[PBE] AlGaIn₂Se₆ (Cm) (remark: doubtful: it includes the strain energy of another functional's geometry): formation enthalpy = -0.5 eV/atom
[PBEsol] Al2PSb (P4/mmm): V/N = 20 Å³/atom
[PET-OMAD-S (machine-learned potential)] N₄Nb₃Ta (P6̄m2), uniaxial strain ε = -0.75% along [0001]: elastic strain energy = 1.232 meV atom⁻¹, uniaxial stress (tension positive) = -4.830 GPa
[r2SCAN] As₂BSc (P3m1): Fermi-level density of states = 0.572 states/eV per atom, Fermi velocity averaged over the Fermi surface = 2.749 10⁵ m/s
[PBE] AsB (P6₃/mmc): density of states N(E) averaged over approximately EF ± 0.2 eV = 0.323 states/eV per atom, Fermi velocity averaged over the Fermi surface = 11.16 10⁵ m/s, total energy per atom referenced to the zinc-blende (B3) structure = 994.9 meV atom⁻¹
[PBEsol] LaO₆PbTi₂ (R32): ρ = 7.444 g/cm^3, mean distance to the closest neighbouring atom = 2.082 Å, lattice constant a = 5.556 Å, lattice constant c = 13.46 Å, average distance from the Ti site to its 6 nearest neighbors = 1.975 Å
[CHGNet 0.3.0 (machine-learned potential)] AgAu (P4/mmm): Hill shear modulus = 16.22 GPa, Hill-averaged Young's modulus = 46.12 GPa, Poisson's ratio (Hill) = 0.422, vL (polycrystal) = 2.925 km/s, isotropic aggregate VS = 1.075 km/s, ΘD (elastic) = 138.6 K
[PBE] Al₂FeO₄ (Fd3̄m), uniaxial strain ε = +1% along [110]: maximum atom-resolved spin moment = 3.482 μ_B, elastic strain energy = 0.567 meV atom⁻¹, uniaxial stress (tension positive) = 2.016 GPa
[Tersoff (force field)] hexagonal-diamond Ge (P6₃/mmc): V/N = 23 Å³/atom; vs expt.: Ge (Fd-3m): volume 22.64 Å³/atom (298 K, diffraction)
[SCAN] NbN (Fm-3m): V/N = 11 Å³/atom; vs expt.: volume 10.57 Å³/atom (diffraction)
[PBEsol] Ga₃Hf₅ (P6₃/mcm), under biaxial strain of -1.2% in the (0001) plane: density of states N(E) averaged over approximately EF ± 0.4 eV = 0.683 states/eV per atom, elastic strain energy = 5.150 meV atom⁻¹, mean in-plane stress (negative in compression) = -3.718 GPa
[MACE-MPA-0 (machine-learned potential)] MoN₂Zr (P6̄m2): incompressibility = 316 GPa